First-principles data

DFT-PBEsol predicts that Bi substituting for Se (next to 1 Sn and 2 Ti) in a sheet of TiSnSe4 (12.5% Bi) has a density of states within about 0.4 eV of the Fermi level of 0.288 states/eV per atom.

DFT-PBE predicts that the (11-20) surface of Al4PBi2Sb in P3m1 (10.8 Å film) has an electron affinity of 3.79 eV.

MACE-MPA-0 (machine-learned potential) gives InNb3 in Pm-3n, #223 a volume of 18.9 Å³/atom. When InNb3 (Pm-3n) is measured, the volume is 18.64 Å³/atom (diffraction).

DFT-PBEsol gives the (10-10) surface of Zr2TiN3 in P-3m1 (10.9 Å film) a work function of 3.60 eV.

DFT-PBE predicts that neutral Nb_Al (next to 8 Al, 3 Nb and 1 Ta) in Al6NbTa in C2/m, #12 (supercell size: 24 atoms) has a mean outward shift of the defect site's first shell of neighbours of -0.003 Å and a largest shift of a host atom of 0.055 Å.

DFT (r2SCAN) gives neutral V_O (next to 3 Al and 1 Mg) in Al3GaMg2O8 in R-3m, #166 (supercell size: 28 atoms, reference: pure elements) a formation energy of 7.26 eV.

DFT-PBE predicts that the (100) surface of Sr2MgWO6 in I4/m (8.4 Å film) has an ionization potential of 5.30 eV.

DFT-PBEsol gives the (010) surface plane of Ga2ZrScGe2 in Amm2, #38 (7.7 Å thick layer) a work function of 4.12 eV.

DFT (LDA) predicts that a two-dimensional (2D) nanosheet of CuSnO2 in P4mm, #99 (1-layer-thick film) (remark: doubtful: the k-mesh, or the interpolation on it, may be too coarse) has a work function of 5.31 eV.

PBE+D3(BJ) predicts that a two-dimensional (2D) nanosheet of paraguanajuatite (Bi2Se3) (thickness of 2 layers) has a mean distance to the nearest neighbour of 2.903 Å, a height between the outermost atoms of 16.52 Å and a mean spacing of the layers of 9.507 Å.

DFT-PBE predicts that neutral Si_C in SiC in I-4m2, #119 (-1.2% biaxial strain in the (001) plane, 32-atom supercell) has a mean outward shift of the defect site's first shell of neighbours of 0.257 Å and a largest shift of a host atom of 0.257 Å.

HSE06@PBE predicts that the (100) surface plane of PbFBr in P4/nmm, #129 (10.4 Å thick layer) has a theoretical band gap of 3.76 eV.

DFT-PBEsol gives the (10-10) surface plane of V2C in P-3m1, #164 (7.5 Å thick layer) a mean distance to the nearest neighbour of 1.974 Å, a distance between the film's outermost nuclei of 6.046 Å and a shortest distance between two atoms of 1.936 Å.

DFT (r2SCAN) predicts that Au_Cu in SnCuAg2 in Pmm2, #25 (12.5% Au doping) has a lattice constant a of 4.655 Å, a lattice constant b of 5.965 Å, a lattice constant c of 5.045 Å, a mean distance from the doped site to its 12 nearest neighbours of 2.959 Å and a change in volume per atom of 1.104 %.

LAK gives TeSe2 in C2, #5 (remark: doubtful: it includes the strain energy of another functional's geometry) an energy of mixing from Te and Se in the P3121 structure of 8.435 meV/atom.

DFT (r2SCAN) predicts that a neutral S interstitial in wurtzite CdS in P63mc (36-atom cell, Cd-rich) has a formation energy of 3.13 eV.

DFT-PBEsol predicts that Bi2O2Se in I4/mmm, #139 has a lattice constant a of 3.877 Å, a lattice constant c of 12.15 Å, a density of 9.617 g/cm³, a mean distance to the nearest neighbour of 2.506 Å and a shortest distance between two atoms of 2.317 Å. When it is measured, a = 3.886, c = 12.207 Å (high-resolution X-ray diffraction).

DFT (r2SCAN) predicts that Sb_Nb (site 3 of 3) in MoNb3N4 in Pmm2, #25 (8.33% Sb doping) has a density of states within about 0.4 eV of the Fermi level of 0.270 states/eV per atom.

PBE+D4 predicts that GaS in R-3m (remark: doubtful: it includes the strain energy of another functional's geometry) has a formation energy of -0.73 eV/atom. When GaS (P63/mmc) is measured, the formation enthalpy is -50 kcal/mol (298 K).

DFT (r2SCAN) predicts that the (010) surface plane of AlBN2 in Cm, #8 (6.7 Å thick layer) has an electron affinity of 2.68 eV.

r2SCAN+D3(BJ) predicts that MoNbS2Se2 in P3m1, #156 has a lattice constant a of 3.314 Å and a lattice constant c of 12.54 Å.

r2SCAN+D3(BJ) predicts that CdAsSe3 in R-3, #148 has a formation energy of -0.30 eV/atom.

DFT-PBE predicts that neutral V_Nb in Co4NbTi in F-43m, #216 (supercell size: 24 atoms) (remark: doubtful) has a net spin moment of the cell of 9.981 μB.

DFT-PBEsol predicts that Ga substituting for Ge in ZnGeCSe in I212121 (under +3% of biaxial strain in the (100) plane (on the ordered crystal's own axes), 12.5% Ga) has a lattice constant a of 4.741 Å, a lattice constant b of 5.256 Å, a lattice constant c of 10.92 Å and a change in volume per atom of -0.149 %.